DFT results

| Compound | Symmetry | Case | Method | Volume [Å³ per atom] | measured |
|---|---|---|---|---|---|
| orthorhombic cesium lead bromide | Pnma | -2.4% uniaxial strain along [100] | r2SCAN | 38.2 | unstrained CsPbBr3 (Pnma): volume = 39.83 Å³/atom (diffraction) |
| ordered Na0.5Li0.5AuPbTe2 | P2 | -1% uniaxial strain along [100] | r2SCAN | 31.0 | - |
| CoPt4Ni | P4/mmm | +2.25% uniaxial strain along [100] | r2SCAN | 14.1 | - |
| hcp nickel | P6_3/mmc | - | HISS | 12.1 | Ni (Fm-3m): volume = 10.94 Å³/atom (diffraction) |
| SrPtO3 | Imma | +1% biaxial strain in the (100) plane | HSE06 | 12.4 | - |
| Zn2ZrO4 | Pbam | - | r2SCAN | 11.8 | - |
| ScZnGaAl | Pmmm | - | MACE-MPA-0 (machine-learned potential) | 16.9 | - |
| CsAuTe3 | C2/c | - | r2SCAN | 39.8 | - |
| stannite-type Cu2HgGeS4 | - | - | HSE06 | 20.2 | volume = 19.84 Å³/atom (diffraction) |
| ordered Mg0.25Cd0.25Zn0.5Se0.5S0.5 | C2 | -0.75% biaxial strain in the (001) plane | r2SCAN | 23.1 | - |
| V4GaGeC2 | P-6m2 | - | LDA | 11.3 | - |
| CuAl3As2Te2 | P-4m2 | - | SevenNet-l3i5 (machine-learned potential) | 25.8 | - |
| CdGa2SiAs4 | I-42m | - | LDA | 22.7 | - |
| MoRh | Cmmm | - | TM | 14.7 | - |
| Pb3CaTe4 | Cmmm | - | BEEF-vdW | 36.0 | - |
| orthorhombic LaGaO3 | Pnma | -0.75% biaxial strain in the (001) plane | PBEsol | 11.6 | unstrained LaGaO3 (Pnma): volume = 11.78 Å³/atom (diffraction) |
| Ge4SF6 | R3 | at 1.5 GPa | r2SCAN+D3(BJ) | 16.4 | - |
| Hf2TaW2N5 | P3m1 | - | OFR2 | 10.9 | - |
| InAl2NAs2 | Imm2 | - | PBEsol | 19.6 | - |
| HfAlC2 | P4/mmm | - | r2SCAN | 11.5 | - |
| LaAg2Zn | R-3m | - | LAK | 24.4 | - |
| In3Te4 | R-3m | +0.75% uniaxial strain along [1-100] | HSE06+D3(BJ) | 29.1 | - |
| Pb2Ti3O8 | C2/m | +1% biaxial strain in the (010) plane | PBEsol | 13.7 | - |
| SrAs3 | C2/m | - | r2SCANh | 25.9 | - |
| KBrF2 | C2/m | - | PET-MAD-S 1.6 (machine-learned potential) | 23.1 | - |
| Mg6GeO8 | Fm-3m | -3% biaxial strain in the (001) plane | r2SCAN | 9.4 | - |
| stannite Cu2CdSnS4 | I-42m | +3.6% uniaxial strain along [100] | PBEsol | 20.8 | - |
| ZrCoNiZn | F-43m | +1% uniaxial strain along [111] | MS-B86bl | 13.7 | - |
| Sc2WB6 | P6/mmm | - | PBEsol | 9.1 | - |
| Ag3PS4 | Pmn21 | +1% biaxial strain in the (100) plane | PET-MAD-S 1.6 (machine-learned potential) | 21.5 | unstrained Ag3PS4 (Pmn21): volume = 21.32 Å³/atom (diffraction) |
| PdPbF6 | R-3 | - | PET-MAD-S 1.6 (machine-learned potential) | 15.3 | - |
| AgBGeO4 | I-4 | - | MACE-MPA-0+D3(BJ) (machine-learned potential) | 12.2 | - |